Calculations on Br1 N1 Sr2 (R-3m) with r2SCAN yield a ∂Eg/∂p of -37.3 meV/GPa, a theoretical dE_g/d ln V of 1.87 eV, a theoretical aV (lowest direct gap) of 1.87 eV and a bulk modulus of 50.1 GPa. Calculations on Bi1 In1 O6 Sr2 (P21/c) with r2SCAN yield a ∂Eg/∂p of 46.6 meV/GPa, a theoretical dE_g/d ln V of -6.27 eV, a theoretical aV (lowest direct gap) of -5.52 eV and a bulk modulus of 134 GPa. Calculations on Cu1 F4 Sr1 (I41/a) with r2SCAN yield a ∂Eg/∂p of 66.0 meV/GPa, a theoretical dE_g/d ln V of -3.79 eV, a theoretical aV (lowest direct gap) of -3.71 eV, a slope of ln(magnetic moment) vs. ln(volume) of -0.11 and a bulk modulus of 57.5 GPa. With r²SCAN+U+rVV10, we obtain for Br3 Ni1 Rb1 (P63/mmc) a ∂Eg/∂p of -34.8 meV/GPa, a theoretical dE_g/d ln V of 0.74 eV, a theoretical aV (lowest direct gap) of 0.90 eV, a slope of ln(magnetic moment) vs. ln(volume) of 0.06 and a bulk modulus of 21.2 GPa. With r2SCAN, we obtain for BiVO4 (C2) a ∂Eg/∂p of -25.9 meV/GPa, a theoretical dE_g/d ln V of 0.56 eV, a theoretical aV (lowest direct gap) of 0.42 eV and a bulk modulus of 21.5 GPa. Measurements on BiVO4 (C2/c) find a bulk modulus of 150 GPa. With r2SCAN, we obtain for Mo1 N2 (P63/mmc) a ∂Eg/∂p of -1.1 meV/GPa, a theoretical dE_g/d ln V of 0.36 eV, a theoretical aV (lowest direct gap) of -2.94 eV and a bulk modulus of 337 GPa. Experimentally, Mo1 N2 (3-layer polytype, R3m) has a bulk modulus of 77 GPa (powder, 300 K, synchrotron XRD in diamond-anvil cell). Calculations on ordered Hg0.25Zn0.75O (Pmn21) with r2SCAN yield a ∂Eg/∂p of -1.8 meV/GPa, a theoretical dE_g/d ln V of 0.24 eV, a theoretical aV (lowest direct gap) of 0.24 eV and a bulk modulus of 134 GPa. Calculations on As2 Bi1 O8 Y1 (I-4m2) with r2SCAN yield a ∂Eg/∂p of -0.4 meV/GPa, a theoretical dE_g/d ln V of 0.05 eV, a theoretical aV (lowest direct gap) of 0.05 eV and a bulk modulus of 127 GPa. With r²SCAN+rVV10, we obtain for C6H11N7O4 (P-1) a ∂Eg/∂p of -151 meV/GPa, a theoretical dE_g/d ln V of 3.21 eV, a theoretical aV (lowest direct gap) of 2.69 eV and a bulk modulus of 21.3 GPa. Calculations on Cr1 O24 P6 V5 (P1) with r²SCAN+U yield a ∂Eg/∂p of 10.6 meV/GPa, a theoretical dE_g/d ln V of -1.69 eV, a theoretical aV (lowest direct gap) of -1.75 eV, a slope of ln(magnetic moment) vs. ln(volume) of 0.26 and a bulk modulus of 160 GPa. Calculations on Cu1 Fe1 Mg30 O32 (P4/mmm) with r²SCAN+U yield a ∂Eg/∂p of -1.4 meV/GPa, a theoretical dE_g/d ln V of 0.23 eV, a slope of ln(magnetic moment) vs. ln(volume) of 0.02 and a bulk modulus of 167 GPa. With r²SCAN+rVV10, we obtain for AuInSe2 (P42/m) a ∂Eg/∂p of -167 meV/GPa, a theoretical dE_g/d ln V of 2.62 eV, a theoretical aV (lowest direct gap) of 0.77 eV and a bulk modulus of 15.7 GPa. With r2SCAN, we obtain for K3 N11 P6 (P4132) a ∂Eg/∂p of 91.8 meV/GPa, a theoretical dE_g/d ln V of -5.89 eV, a theoretical aV (lowest direct gap) of -5.89 eV and a bulk modulus of 64.1 GPa. Calculations on Ba2 F7 Mn2 O3 P1 (P21/c) with r²SCAN+U yield a ∂Eg/∂p of 22.1 meV/GPa, a theoretical dE_g/d ln V of -1.23 eV, a theoretical aV (lowest direct gap) of -1.28 eV, a slope of ln(magnetic moment) vs. ln(volume) of 0.02 and a bulk modulus of 55.8 GPa. Calculations on Cs2 Te3 (Cmc21) with r²SCAN+rVV10 yield a ∂Eg/∂p of 1.9 meV/GPa, a theoretical dE_g/d ln V of -0.03 eV and a bulk modulus of 13.7 GPa. Calculations on ZnMnCr2O6 (R3) with r²SCAN+U yield a ∂Eg/∂p of 8.5 meV/GPa, a theoretical dE_g/d ln V of -1.86 eV, a theoretical aV (lowest direct gap) of -1.98 eV, a slope of ln(magnetic moment) vs. ln(volume) of 0.31 and a bulk modulus of 219 GPa. With r2SCAN, we obtain for La1 O6 Pd1 Sb1 (P-31c) a ∂Eg/∂p of 19.2 meV/GPa, a theoretical dE_g/d ln V of -2.77 eV, a theoretical aV (lowest direct gap) of -2.84 eV and a bulk modulus of 144 GPa. Calculations on Bi2 La4 S9 (Pnma) with r²SCAN+rVV10 yield a ∂Eg/∂p of -34.3 meV/GPa, a theoretical dE_g/d ln V of 2.52 eV, a theoretical aV (lowest direct gap) of 2.52 eV and a bulk modulus of 73.4 GPa. Calculations on C9H13FN6O3 (P-1) with r²SCAN+rVV10 yield a ∂Eg/∂p of -20.5 meV/GPa, a theoretical dE_g/d ln V of 0.31 eV, a theoretical aV (lowest direct gap) of 0.48 eV and a bulk modulus of 15.3 GPa. Calculations on chalcopyrite-type ZnSiP2 with r2SCAN yield a ∂Eg/∂p of -23.2 meV/GPa, a theoretical dE_g/d ln V of 2.17 eV, a theoretical aV (lowest direct gap) of 2.17 eV and a bulk modulus of 93.7 GPa. Measurements on it find a pressure slope of the gap of -20.5 meV/GPa (chalcopyrite, single crystal, 300 K, pseudodirect, lowest gap, up to 56 kbar, optical absorption under pressure) and a bulk modulus of 97.5 GPa (powder). Calculations on Ge1 Li2 O3 (Cmc21) with r2SCAN yield a ∂Eg/∂p of 39.6 meV/GPa, a theoretical dE_g/d ln V of -2.99 eV, a theoretical aV (lowest direct gap) of -2.13 eV and a bulk modulus of 75.6 GPa. Calculations on Au1 Cr4 Ga1 S8 (F-43m) with r2SCAN yield a ∂Eg/∂p of -12.4 meV/GPa, a theoretical dE_g/d ln V of 1.19 eV, a slope of ln(magnetic moment) vs. ln(volume) of 0.43 and a bulk modulus of 96.0 GPa. With r2SCAN, we obtain for NaLiS (P4/nmm) a ∂Eg/∂p of 140 meV/GPa, a theoretical dE_g/d ln V of -5.34 eV, a theoretical aV (lowest direct gap) of -5.34 eV and a bulk modulus of 38.1 GPa. Calculations on Cd3Tl2Sb3 (C2/m) with r²SCAN+rVV10 yield a ∂Eg/∂p of 24.2 meV/GPa, a theoretical dE_g/d ln V of -1.04 eV, a theoretical aV (lowest direct gap) of -1.80 eV and a bulk modulus of 43.0 GPa.